DFT results

formula	symmetry	case	method	remark	result	experiment
MgSiO₃ post-perovskite	-	-	SevenNet-0 (machine-learned potential)	-	atomic volume 8 Å^3/atom	MgSiO3 (Pbca): volume = 10.40 Å³/atom (diffraction)
Fe₆MnGe₆	Immm	-	GGA-PBEsol	-	formation energy -0.2 eV atom⁻¹	-
WOI3	C2/m	-	r²SCAN+rVV10	-	first-shell ⟨d⟩ at the I site 2.736 Å	-
AgCrZr₂	P4/mmm	-1% equibiaxial strain in (001)	SevenNet-l3i5 (machine-learned potential)	-	atomic volume 18 Å^3/atom	-
CoMn₂Si	F4̄3m	-	r²SCAN+rVV10	-	calculated band gap 0.0 eV	-
SrCa7Ni4	P1	+3% biaxial strain in the (100) plane	MACE-MPA-0 (machine-learned potential)	-	atomic volume 31 Å^3/atom	-
Al₄Rh₄Ir₄CdSc₃	P4̄3m	-	SevenNet-0 (machine-learned potential)	without LO-TO splitting	top zone-centre optical mode 304 cm⁻¹	-
ordered Ga₀.₂₅Al₀.₇₅Sb₀.₂₅As₀.₇₅	P3m1	+1.2% equibiaxial strain in (0001)	HSE06	-	lattice strain perpendicular to the (0001) planes -0.502 %	-